Calculated properties

* LaInSe3 (C2/m): r2SCAN+rVV10 mean atomic volume 29.1 A^3/atom
* Ca2SnI3 (R-3m): r2SCAN+rVV10 relative mass loss Δm/m0 for the first I removal step 21.9 %
* Ca3Sb (P-3m1): r2SCAN meta-GGA E_form -0.61 eV per atom
* magnesium oxide (I4/m): r2SCAN+rVV10 mean atomic volume 13.4 A^3/atom; vs observed: MgO (Fm-3m): volume = 9.44 Å³/atom (diffraction)
* Cu3O4 (Pm-3n): r2SCAN meta-GGA density ρ 5.87 g/cm^3, decomposition energy (negative if stable) 154 meV/atom, crystal binding energy relative to isolated atoms 3.81 eV per atom, DOS at EF 0.45 per eV per atom
* NiCr3O6 (Ia-3): r2SCAN+U net magnetization 0.60 μB per atom
* Ba4CuInBi4 (Pna21): r2SCAN meta-GGA net magnetization 0.00 μB per atom
* Gd3In5O12 (P-3m1): r2SCAN meta-GGA mean atomic volume 14.2 A^3/atom
* HfMnNiZn2Ge4 (Cmcm): r2SCAN meta-GGA net magnetization 0.00 μB per atom
* Cu3InO6 (R-3): r2SCAN meta-GGA E_form -0.69 eV per atom
* Sc4B3Bi (P3m1): r2SCAN meta-GGA mean atomic volume 17.7 A^3/atom
* Cs2BaSnTe4(110) slab (I-42m): r2SCAN+rVV10 surface energy γ 0.26 J m-2
* potassium manganate (Pnma): r2SCAN+U mean atomic volume 16.3 A^3/atom; vs observed: volume = 16.65 Å³/atom (diffraction)
* NaSrNbVO6 (I4122): r2SCAN meta-GGA density ρ 4.93 g/cm^3, decomposition energy (negative if stable) 42 meV/atom, crystal binding energy relative to isolated atoms 5.96 eV per atom, DOS at EF 0.06 per eV per atom
* Sr3Mo2Al3 (Pmm2): r2SCAN meta-GGA E_form -0.17 eV per atom
* CaZr5C3 (P21/m): r2SCAN meta-GGA mean atomic volume 18.9 A^3/atom
* Sc2ZrFe3Ge3 (Pnma), double counting: fixed, bands: pbesol, kelvin: 600: PBEsol+DMFT at 600 K with a fixed double counting, paramagnetic theoretical paramagnetic-phase band gap from dynamical mean-field theory 0.0 eV, DMFT mass enhancement 1/Z 1.37, DMFT electronic specific heat coefficient per formula unit 19.0 mJ/(mol K²), maximum persistent local moment μ_loc (one Cartesian component, paramagnetic DMFT) 0.38 μ_B, largest equal-time local moment along one axis in DMFT 1.79 μ_B
* Ti3Mn3O (Fd-3m): r2SCAN meta-GGA E_form -0.90 eV per atom
* Cu3PdO4 (Fmmm): r2SCAN+U bulk modulus K 169 GPa
* CsBH4 (F-43m): r2SCAN meta-GGA shear modulus of elasticity 6 GPa, E-modulus 16 GPa
* Mn2Co2Al3 (I4/mmm), double counting: fixed, kelvin: 600: r2SCAN+DMFT at 600 K with a fixed double counting minimum of the magnetic-ion character at the VBM and at the CBM (DMFT, 0 if gapless or if the gap is set by a wide band) 0.00 %
* Ba4Mn2Ti2O11 (P42/mmc), transition: Néel: HSE06 fit to orders, Monte Carlo Néel temperature TN from a fit to HSE06 energies of magnetic orderings 89 K
* FeGeF7 (P42/mmc): r2SCAN+U+rVV10 largest local moment 3.80 μ_B, volume magnetization μ0M 0.00 T, ferromagnetic stabilization energy relative to the lowest competing magnetic order -1 meV per magnetic atom
* La2ThSi3O11 (Pn-3): r2SCAN meta-GGA E_form -3.33 eV per atom
* Zn3AlSb3 (C2/m): r2SCAN+rVV10 density ρ 5.41 g/cm^3, decomposition energy (negative if stable) 25 meV/atom, crystal binding energy relative to isolated atoms 2.53 eV per atom, DOS at EF 0.01 per eV per atom
* molybdenum triselenide (P1): r2SCAN+rVV10 net magnetization 0.00 μB per atom
* YCoGe (Pnma): r2SCAN meta-GGA shear modulus of elasticity 66 GPa, E-modulus 160 GPa
* InGeTe (R-3m): rev-vdW-DF2 density ρ 5.51 g/cm^3, decomposition energy (negative if stable) 32 meV/atom, DOS at EF 0.03 per eV per atom
* CaTi2O4 (Cmcm): HSE06 hybrid DFT largest local moment 0.63 μ_B, volume magnetization μ0M 0.00 T, ferromagnetic stabilization energy relative to the lowest competing magnetic order -128 meV per magnetic atom
* TiV2O4 (P63mc): r2SCAN+U net magnetization 0.00 μB per atom
* MgNb2N4 (P3): r2SCAN meta-GGA net magnetization 0.01 μB per atom
* Ti2FeRh2Sn2 (P-4m2): r2SCAN meta-GGA bulk modulus K 156 GPa